DFT results

## orthorhombic LaNbO₄ (Cmc2₁)
PBEsol results
ΔH_f: -3.2 eV atom⁻¹

## cubic Mg₆Si₂N (Fm-3m)
LAK results
remark: doubtful: it includes the strain energy of another functional's geometry
ΔH_f: -0.2 eV atom⁻¹

## orthorhombic Ru₂PtAl₃ (Cmmm), P = 4.5 GPa
HSE03 results
wavenumber of the lowest-lying optical phonon at the Brillouin zone centre (negative if imaginary): 116.6 cm⁻¹

## monoclinic BaPbHgO₂Br₂ (Cm)
r2SCAN+rVV10 results
average volume per atom: 25 Å3/atom

## monoclinic CaFeOS (P2₁)
r2SCAN+rVV10 results
maximum spin magnetic moment on a single atom: 3.202 Bohr magnetons

## monoclinic Cs₂KLa₃Te₆ (C2/m)
HISS results
calculated VBM–CBM gap: 2.5 eV

## trigonal Ti₂PtS₃Se₃ (P3m1)
r2SCAN+rVV10 results
remark: doubtful: the gap is so narrow that the bands may be crossed or inverted
calculated VBM–CBM gap: 0.1 eV

## rhombohedral SnGe₃ (R-3m)
r2SCAN results
cell length a: 4.179 Å
c lattice constant: 40.99 Å
ρ: 5.409 g/cm³
average nearest-neighbor distance: 2.494 Å

## Rh2O3(II)-type In₂O₃, uniaxial [010] strain of +1.5%
GW (G0W0@PBE) results
calculated VBM–CBM gap: 1.8 eV
experiment: unstrained In2O3 (Ia-3): band gap = 2.8 eV (indirect)

## rhombohedral Pb₃GeSe₄ (R-3m)
GFN1-xTB (tight binding) results
remark: without LO-TO splitting
highest optical phonon frequency at Γ: 191 cm⁻¹

## rhombohedral SnHfO₃ (R3m)
LDA results
wavenumber of the lowest-lying optical phonon at the Brillouin zone centre (negative if imaginary): 122.2 cm⁻¹

## Zr2Se (Cmcm)
HSEsol results
density of states within about 0.4 eV of the Fermi energy: 0.421 states/eV per atom

## tetragonal Y₂ScInN₄ (I4/mmm)
PET-OMAD-S (machine-learned potential) results
average volume per atom: 13 Å3/atom

## InGa (Fd-3m)
PBEsol+SOC results
remark: doubtful
average Fermi velocity: 9.458 10⁵ m/s

## orthorhombic Mo₂PtAu (Cmmm)
OFR2 results
calculated VBM–CBM gap: 0.0 eV

## orthorhombic Nb₆CN₅ (Amm2)
N12 results
average volume per atom: 11 Å3/atom

## rhombohedral Ga₄Al₃N₇ (R3m)
r2SCAN results
remark: without LO-TO splitting
highest optical phonon frequency at Γ: 815 cm⁻¹

## trigonal Rb₃ClBr₂ (P-3m1)
RPA@r2SCAN results
ΔH_f: -2.1 eV atom⁻¹

## A15 Ti₃Pt, +1% (111) biaxial strain
HSEsol+SOC results
calculated VBM–CBM gap: 0.0 eV
experiment: unstrained Ti3Pt (Pm-3n): band gap = 0 eV (a metal, no gap)

## cubic KCaIrH₆ (F-43m)
PBEsol results
remark: without LO-TO splitting
highest optical phonon frequency at Γ: 2017 cm⁻¹

## rhombohedral TeO₃ (R-3c), uniaxial [0001] strain of +1.5%
PET-OMAD-S (machine-learned potential) results
strain energy per atom: 1.348 meV per atom
applied uniaxial stress (σ > 0 for tension): 2.356 GPa

## tetragonal CsAgPo (P4/nmm), +3% (001) biaxial strain
CAM-B3LYP+SOC results
average volume per atom: 41 Å3/atom

## orthorhombic In₂GaAl₂N₅ (Imm2)
GW (G0W0@PBEsol) results
calculated VBM–CBM gap: 2.0 eV

## tetragonal Al₂Se₅ (I4/m)
r2SCAN results
hole effective mass m_h* harmonically averaged over directions: 0.843 m0